First-principles data

When monoclinic Hf3Si3N8 (Pm) is calculated with PET-OMat-S (machine-learned potential), the enthalpy of formation is -1.14 eV atom⁻¹.
When rhombohedral LuTlPI (R3m) (under biaxial strain of -2.4% in the (0001) plane) is calculated with PBE+D3(BJ), the lattice parameter along the a axis is 3.945 Å, the unit-cell edge length c is 25.86 Å, the D_calc is 7.678 g/cm^3, the avg. NN distance rNN is 2.832 Å, the shortest Lu–neighbor distance in the first coordination shell is 2.645 Å and the maximum distance from Lu to its first-shell neighbors is 2.645 Å.
We ran PBE on BaSrZrRuO6 (Pmmm) and found that its enthalpy of formation is -2.55 eV atom⁻¹.
We ran PBEsol on Cd2ZnTe3 (Imm2) (-0.75% uniaxial strain along [001]) and found that its lowest zone-centre optic mode frequency (negative when imaginary) is 36.25 cm⁻¹.
We ran SevenNet-0 (machine-learned potential) on orthorhombic Pb2ZrTiO6 (PZT 50/50) (Amm2) and found that its enthalpy of formation is -2.40 eV atom⁻¹.
We ran PBE+D3(BJ) on monoclinic ZrTiSn2S8 (P2/m) and found that its average volume per atom is 21.3 Å^3/atom.
We ran PBE0@PBE on Ba2ZrPbO6 (Fm-3m) and found that its calculated smallest valence-to-conduction band gap at the same k-point is 4.707 eV.
We ran PBE+D3(BJ) on W3MoS2Se6 (P3m1) (+2.4% uniaxial strain along [11-20], other dimensions held) (remark: doubtful) and found that its electron effective mass is 0.48 mₑ.
We ran rVV10 on monoclinic WCr3O12 (Pm) (under biaxial strain of +3% in the (001) plane) and found that its strain energy Es is 5.063 meV per atom and its mean in-plane normal stress in the tension-positive convention is 2.200 GPa.
We ran PET-OMat-S (machine-learned potential) on Ti2TaCo3 (Cm) and found that its Hill shear modulus is 42.82 GPa, its polycrystalline Young's modulus (Hill) is 118.3 GPa, its polycrystalline Poisson's ratio ν (Hill average) is 0.382, its polycrystalline longitudinal sound velocity is 4.940 km/s, its speed of sound (shear waves, polycrystal) is 2.160 km/s and its Debye characteristic temperature from elastic data is 303.6 K.
When AgAuO (P4/mmm) is calculated with PBE, the elastic tensor component C44 is -0.81 GPa.
When monoclinic ZnAl6SiN8 (Pm) (under biaxial strain of +1.5% in the (010) plane) is calculated with PBE, the lowest zone-centre optic mode frequency (negative when imaginary) is 165.6 cm⁻¹ and the one-third of the trace of the high-frequency dielectric tensor is 4.796.
We ran SCAN on cubic BiTe (bismuth monotelluride) (Fm-3m) and found that its calculated band gap Eg is 0.00 eV.
When Ca2RuSnO6 (I4/m) is calculated with PBEsol, the density of states N(E) averaged over approximately EF ± 0.2 eV is 0.504 states/eV per atom, the spin polarization around the Fermi energy is -99.78 % and the maximum local spin moment is 1.395 μB.
When In7P5As2 (Imm2) (Imm2 order with 29% unlike pairs) is calculated with HSE06+D3(BJ), the calculated smallest valence-to-conduction band gap at the same k-point is 1.050 eV.
When tetragonal K4PtNiH4 (P4/mmm) (under uniaxial strain of -3% in the [110] direction) is calculated with PBE, the average volume per atom is 20.3 Å^3/atom.
We ran GFN1-xTB (tight binding) on hexagonal BN (boron nitride) (P-6m2) ((0001) plane strained biaxially by +3%, remaining dimensions unchanged) and found that its strain energy Es is 51.21 meV per atom and its mean in-plane normal stress in the tension-positive convention is 27.46 GPa.
When rhombohedral InAl3O6 (R-3) is calculated with MACE-MPA-0 (machine-learned potential) (remark: without LO-TO splitting), the highest phonon wavenumber at q = 0 (without LO–TO splitting) is 735 cm⁻¹.
When tetragonal ScPO4 (scandium phosphate) (I-4) is calculated with PBEsol (remark: doubtful), the hole conductivity effective mass (directional harmonic mean) is 2.018 mₑ.
When MoReS3Se (P-6m2) (+2% biaxial strain in the (0001) plane) is calculated with PBE, the density of states N(E) averaged over approximately EF ± 0.4 eV is 0.471 states/eV per atom.
We ran Stillinger-Weber (force field) on ZnHgSTe (R3m) and found that its elastic tensor component C44 is 21.65 GPa, its polycrystalline Poisson's ratio ν (Hill average) is 0.336, its polycrystalline longitudinal sound velocity is 3.809 km/s, its speed of sound (shear waves, polycrystal) is 1.893 km/s and its Debye characteristic temperature from elastic data is 211.8 K.
When trigonal Zn2SnSe2Te (P3m1) (at a pressure of 1.5 GPa) is calculated with PBE, the calculated smallest valence-to-conduction band gap at the same k-point is 0.556 eV.
We ran PBE on Mg3Cd5O8 (Pm) (remark: doubtful) and found that its hole conductivity effective mass (directional harmonic mean) is 0.544 mₑ.
When 4H-SiC (P63mc) is calculated with r²SCAN+D3(BJ), the average volume per atom is 10.2 Å^3/atom. Experiment gives SiC (R3m) a volume of 10.35 Å³/atom (diffraction).
When trigonal SiH (P-3m1) is calculated with r2SCAN, the electron effective mass is 0.30 mₑ.
We ran PBE on tetragonal V2O5 (vanadium(V) oxide) (I4/mmm) and found that its enthalpy of formation is -2.13 eV atom⁻¹. Experiment gives V2O5 (Pmmn) a formation enthalpy of -2.358 eV/atom (298 K).
We ran PET-OMat-S+D3(BJ) (machine-learned potential) on cinnabar-type mercury telluride ((0001) plane strained biaxially by +2%, remaining dimensions unchanged) and found that its lowest zone-centre optic mode frequency (negative when imaginary) is 21.50 cm⁻¹.
We ran MACE-MPA-0 (machine-learned potential) on cubic Sr2CaMoO6 (Fm-3m) (at a pressure of 2 GPa) and found that its average volume per atom is 14.2 Å^3/atom. As measured, Sr2CaMoO6 (P21/c) at ambient pressure has a volume of 13.79 Å³/atom (diffraction).
We ran AM05 on FeTe (P63/mmc) (on the lattice of MnTe) and found that its density of states N(E) averaged over approximately EF ± 0.2 eV is 1.873 states/eV per atom and its maximum local spin moment is 3.091 μB. Experiment gives unstrained FeTe (P4/nmm) an ordered moment of 2 μB (for Fe).
When Ru3Cu2NiAl6 (Cmmm) is calculated with rev-vdW-DF2, the density of states N(E) averaged over approximately EF ± 0.4 eV is 0.291 states/eV per atom.
When trigonal BaMg2Bi2 (P-3m1) (+2.4% strain along the [0001] axis, no transverse cell relaxation) is calculated with LDA, the strain energy Es is 3.665 meV per atom and the axial stress under uniaxial loading (tensile positive) is 1.499 GPa.
We ran r2SCAN on rhombohedral ZrMoN2 (R-3m) (at a pressure of 10 GPa) and found that its lattice parameter along the a axis is 3.165 Å, its unit-cell edge length c is 14.82 Å, its D_calc is 8.341 g/cm^3, its avg. NN distance rNN is 2.204 Å, its shortest N–neighbor distance in the first coordination shell is 2.203 Å and its maximum distance from N to its first-shell neighbors is 2.207 Å.